Simulation summary

When Pd6SbTe2 [I4mm, tetragonal] ((001)-plane biaxial strain: -1%) is calculated with PET-OMAD-S (machine-learned potential), the atomic volume is 18.5 Å3/atom.
When HfCr3Al2C2 [P3m1, trigonal] is calculated with PBEsol, the atomic volume is 12.1 Å3/atom.
When C8H12O4 [P-1, triclinic] is calculated with HSE06+D3(BJ), the atomic volume is 8.2 Å3/atom. Measurements on it find a volume of 8.83 Å³/atom (296 K, diffraction).
When CO2 [P42/mnm] is calculated with LDA, the atomic volume is 11.4 Å3/atom. Measurements on CO2 (Pa-3) find a volume of 14.82 Å³/atom (150 K, diffraction).
When Mg3Pt2Sn4 [C2/m, monoclinic] is calculated with PBEsol, the atomic volume is 20.7 Å3/atom.
When BaMn2Ge2 [I4/mmm, tetragonal] (FM ordering) is calculated with PBEsol, the atomic volume is 20.3 Å3/atom.
We ran HSE06+D3 on Cu3Al2GaSe6 [C2, monoclinic] and found that its atomic volume is 21.5 Å3/atom.
We ran PET-OMat-S (machine-learned potential) on CrAg3 [I4/mmm, tetragonal] and found that its atomic volume is 17.5 Å3/atom.
We ran r2SCAN+D4 on C16H2Br2F10N4 [P-1, triclinic] (at 2 GPa) and found that its atomic volume is 11.0 Å3/atom. When C16H2Br2F10N4 (P-1) at ambient pressure is measured, the volume is 12.45 Å³/atom (100 K, diffraction).
When C4H6O2S2 [P-1] (at 6 GPa) is calculated with r2SCAN+D3(BJ), the atomic volume is 8.4 Å3/atom. Experimentally, C4H6O2S2 (P-1) at ambient pressure has a volume of 10.92 Å³/atom (153 K, diffraction).
When La4SbS7 [P-4m2, tetragonal] is calculated with HISS, the atomic volume is 23.5 Å3/atom.
When Hf2Si [I4/mcm, tetragonal] is calculated with LDA, the atomic volume is 17.7 Å3/atom.
We ran MACE-MPA-0 (machine-learned potential) on MgBeSnPbAs4 [C2, monoclinic] (I-4-ordered) and found that its atomic volume is 26.1 Å3/atom.
When LaPtPdAl2 [P4/nmm, tetragonal] is calculated with PBEsol, the atomic volume is 19.1 Å3/atom.
We ran CHGNet 0.3.0 (machine-learned potential) on NbPd2 [Immm, orthorhombic] ([100] axis strained uniaxially by +1%) and found that its atomic volume is 16.0 Å3/atom.
When Mg7S2Se2Te3 [R3m, rhombohedral] ((11-20)-plane biaxial strain: -0.75%) is calculated with r2SCAN, the atomic volume is 27.9 Å3/atom.
When SrZn2InGe [I4mm, tetragonal] is calculated with PBEsol, the atomic volume is 21.4 Å3/atom.
We ran r2SCAN on NiRu7 [P-6m2, hexagonal] ((10-10)-plane biaxial strain: -1%) and found that its atomic volume is 13.1 Å3/atom.
When Sc3S4 [I-43d, cubic] is calculated with PBEsol, the atomic volume is 16.9 Å3/atom.
When GaAl4AsSb4 [Imm2, orthorhombic] (at 2 GPa) is calculated with r2SCAN, the atomic volume is 27.2 Å3/atom.
We ran r2SCAN on InAlS2 [R-3m, rhombohedral] and found that its atomic volume is 20.4 Å3/atom.
When Ti2V2Cu3 [P3m1, trigonal] is calculated with HISS, the atomic volume is 13.6 Å3/atom.
When BiGa2AlN4 [Aem2, orthorhombic] is calculated with HSE06, the atomic volume is 13.0 Å3/atom.
We ran PBEsol on Cu3SO4F [P-43m, cubic] and found that its atomic volume is 10.9 Å3/atom.